intermetallic Ga$_3$Sn (space group Cm, No. 8) by PBE -> a 7.746 angstrom, b 5.226 angstrom, length of lattice vector c 4.575 angstrom, mass per unit volume 5.881 g cm⁻³, mean nearest-neighbour (NN) spacing 2.602 angstrom, conventional unit cell angle β 91.07 °
thortveitite-type Mg2As2O7 (space group C2/m), P substituting for O (site 2 of 3), 7.14% P by PBE -> a 6.896 angstrom, b 8.666 angstrom, length of lattice vector c 4.954 angstrom, average of the 2 shortest interatomic distances from the doping site 2.223 angstrom, ΔV$_{atom}$/V$_{atom}$ 5.741 %
inverse Heusler RuMn$_2$Si by PBE (remark: doubtful) -> a 5.783 angstrom [experimental value: a = 5.826 Å]
delafossite CoPdO$_2$, Fe$_{\mathrm{Co}}$, 25% Fe by LDA -> a 2.790 angstrom, length of lattice vector c 17.53 angstrom, average of the 6 shortest interatomic distances from the doping site 1.875 angstrom, ΔV$_{atom}$/V$_{atom}$ 0.421 %
titanium molybdenum nitride (TiMoN$_2$) (space group P6$_3$/mmc, No. 194), vanadium replacing molybdenum, 1 in 8 by PBE -> a 2.859 angstrom, length of lattice vector c 11.12 angstrom, average of the 6 shortest interatomic distances from the doping site 2.141 angstrom, ΔV$_{atom}$/V$_{atom}$ -0.704 %
copper silver sulfide (AgCuS) (space group Cmcm, No. 63) by PBEsol -> a 3.907 angstrom, b 6.724 angstrom, length of lattice vector c 8.046 angstrom, mass per unit volume 6.395 g cm⁻³, mean nearest-neighbour (NN) spacing 2.297 angstrom, shortest interatomic distance 2.241 angstrom [experimental value: a = 4.06, b = 6.66, c = 7.99 Å (diffraction, on the paper's own axes), density 6.26 g/cm³ (stromeyerite)]
Mo$_3$WS$_4$Se$_4$ (space group P3m1, No. 156) by PBE+D3(BJ) -> a 3.213 angstrom, length of lattice vector c 24.82 angstrom
Ti2MoSi6 (space group C222) by PBEsol -> a 4.667 angstrom, b 8.088 angstrom, length of lattice vector c 6.474 angstrom, mass per unit volume 4.895 g cm⁻³, mean nearest-neighbour (NN) spacing 2.533 angstrom, shortest interatomic distance 2.523 angstrom
ferroelectric lithium metatantalate, Zn$_{\mathrm{Li}}$, 1 in 8 by PBE -> a 5.214 angstrom, length of lattice vector c 13.96 angstrom, average of the 6 shortest interatomic distances from the doping site 2.206 angstrom, ΔV$_{atom}$/V$_{atom}$ 1.039 %
lead tin oxide (PbSn$_3$O$_4$), sheet by PBEsol -> a 5.404 angstrom, distance between the outermost atomic planes 2.450 angstrom
NbWS4 (space group R3m) by PBE+D3(BJ) -> a 3.227 angstrom, length of lattice vector c 35.44 angstrom
indium gallium aluminum nitride (In$_3$GaAl$_2$N$_6$) (space group P1, No. 1), O$_{\mathrm{N}}$ (site 2 of 6), 1 in 12 by r2SCAN -> a 3.305 angstrom, b 5.416 angstrom, length of lattice vector c 8.931 angstrom, avg. dopant–NN distance 1.824 angstrom, ΔV$_{atom}$/V$_{atom}$ 0.770 %
Ga2PAs (space group Pm), Se substituting for As (site 1 of 3), 1 in 6 by LDA -> a 6.802 angstrom, b 3.903 angstrom, length of lattice vector c 9.535 angstrom, average of the 4 shortest interatomic distances from the doping site 2.521 angstrom, ΔV$_{atom}$/V$_{atom}$ 1.315 %
Cd$_6$S$_5$Se (space group P3m1, No. 156), Bi$_{\mathrm{Cd}}$ (site 3 of 6), 1 in 18 by PBE -> a 4.243 angstrom, length of lattice vector c 21.03 angstrom, average of the 4 shortest interatomic distances from the doping site 2.819 angstrom, ΔV$_{atom}$/V$_{atom}$ 2.337 %
3C-carborundum, Sn$_{\mathrm{Si}}$, 1 in 27 by LDA -> a 4.365 angstrom, average of the 4 shortest interatomic distances from the doping site 2.070 angstrom, ΔV$_{atom}$/V$_{atom}$ 1.717 %
Tl$_3$AsSe$_2$S (space group Cm, No. 8) by PBE -> a 7.866 angstrom, b 10.08 angstrom, length of lattice vector c 6.372 angstrom
InSb, (100) film, about 8 Å thick by PBEsol -> a 3.223 angstrom, b 6.005 angstrom, mean nearest-neighbour (NN) spacing 2.999 angstrom, distance between the outermost atomic planes 5.773 angstrom
CdZrN2 (space group R-3m) by PBEsol -> a 3.308 angstrom, length of lattice vector c 16.06 angstrom
hafnium cobalt silicide (HfCoSi) (space group F-43m, No. 216) by PBEsol -> a 5.722 angstrom
gallium aluminum nitride (Ga$_2$AlN$_3$) (space group P3m1, No. 156), C$_{\mathrm{N}}$ (site 1 of 6), 1 in 24 by PBEsol -> a 3.162 angstrom, length of lattice vector c 15.46 angstrom, average of the 4 shortest interatomic distances from the doping site 1.955 angstrom, ΔV$_{atom}$/V$_{atom}$ 0.658 %
calcium difluoride (CaF$_2$) (space group I4/mmm, No. 139), under +1% of biaxial strain in the (001) plane by PBE -> a 3.939 angstrom, length of lattice vector c 5.477 angstrom
β-indium(II) selenide, Sn$_{\mathrm{In}}$, 1 in 16 by PBE+D3(BJ) -> a 4.049 angstrom, length of lattice vector c 16.73 angstrom, average of the 4 shortest interatomic distances from the doping site 2.778 angstrom, ΔV$_{atom}$/V$_{atom}$ 0.605 %
A15 Mo3Ga (space group Pm-3n) by PBEsol -> a 4.915 angstrom [experimental value: a = 4.943 Å (β-W type)]
In$_2$AsSb (space group P3m1, No. 156) by PBE -> a 4.522 angstrom, length of lattice vector c 7.441 angstrom, mass per unit volume 5.372 g cm⁻³, mean nearest-neighbour (NN) spacing 2.732 angstrom, shortest interatomic distance 2.687 angstrom
intermetallic PtPd$_2$ (space group P-3m1, No. 164) by r2SCAN -> a 2.767 angstrom, length of lattice vector c 13.58 angstrom
PbSiC$_2$ (space group P-4m2, No. 115), Al$_{\mathrm{Si}}$, 1 in 8 by PBE -> a 3.399 angstrom, length of lattice vector c 4.936 angstrom, average of the 4 shortest interatomic distances from the doping site 2.062 angstrom, ΔV$_{atom}$/V$_{atom}$ 1.201 %
Cd2SeS (space group P-4m2), As substituting for Se (site 2 of 2), 1 in 6 by PBEsol -> a 4.173 angstrom, length of lattice vector c 18.23 angstrom, average of the 4 shortest interatomic distances from the doping site 2.590 angstrom, ΔV$_{atom}$/V$_{atom}$ -0.266 %
HCaOCl (space group P6$_3$mc, No. 186), P$_{\mathrm{O}}$, 12.5% P by r2SCAN -> a 3.893 angstrom, length of lattice vector c 10.38 angstrom, avg. dopant–NN distance 1.384 angstrom, ΔV$_{atom}$/V$_{atom}$ 7.100 %
TiIr2NbO8 (space group Cmmm) by r2SCAN -> a 6.504 angstrom, b 6.523 angstrom, length of lattice vector c 6.233 angstrom
H$_4$FeMnO$_4$ (space group P2/m, No. 10), Al$_{\mathrm{Mn}}$, 1 in 4 by rVV10 (remark: not the ground state) -> a 4.610 angstrom, b 3.271 angstrom, length of lattice vector c 5.698 angstrom, average of the 6 shortest interatomic distances from the doping site 1.938 angstrom, ΔV$_{atom}$/V$_{atom}$ -2.032 %
NbPO5 (space group P4/nmm) by PBE -> a 6.481 angstrom, length of lattice vector c 4.193 angstrom, mass per unit volume 3.845 g cm⁻³, mean nearest-neighbour (NN) spacing 1.603 angstrom, mean separation ⟨d⟩ between phosphorus and its 4 closest neighbors 1.540 angstrom
ZrSnTe4 (space group P-3m1), In substituting for Sn, 1 in 4 by r²SCAN+D3(BJ) -> a 4.032 angstrom, length of lattice vector c 13.56 angstrom, average of the 6 shortest interatomic distances from the doping site 2.939 angstrom, ΔV$_{atom}$/V$_{atom}$ -0.232 %